Ga3Mn2Zr in #123 by GGA-PBEsol -> mean density of states in a window of roughly ±0.4 eV centred on E_F 0.730 states/eV per atom, maximum local spin moment 2.527 μB
zirconium triselenide (ZrSe3) in #11 by r²SCAN+D3(BJ) -> lattice parameter a 5.426 angstrom, b 3.759 angstrom, unit-cell parameter c 9.476 angstrom, mass density 5.686 g/cm3, mean NN distance 2.540 angstrom, angle between the a and c axes of the conventional cell 97.46 deg; vs measured: a = 5.415, b = 3.753 Å (monoclinic quasi-1D ZrSe3, 300 K, powder XRD, on the paper's own axes)
NbRuFeIn in F-43m, -1.5% biaxial strain in the (001) plane by vdW-DF -> volume 15.9 Å³/atom
GaIrCr in #156 by MACE-MPA-0 (machine-learned potential) -> polycrystalline shear modulus in the Voigt-Reuss-Hill approximation 62.53 GPa, Young's modulus (Voigt–Reuss–Hill average) 167.1 GPa, c11 268.0 GPa, c12 123.8 GPa, c13 104.8 GPa, c33 325.1 GPa